compound & space group & experiment & functional & ε(0) \\
\hline
monoclinic SrZrO$_{3}$ & #12 & SrZrO3 (orthorhombic perovskite, Pnma): static permittivity = 32 (300 K, parallel-plate capacitance) & r2SCAN+D3(BJ)-ATM & 13 \\
orthorhombic ordered Cd$_{0.5}$Mg$_{0.5}$S$_{0.25}$Te$_{0.75}$ & #38 & - & DFT-r2SCAN & 9 \\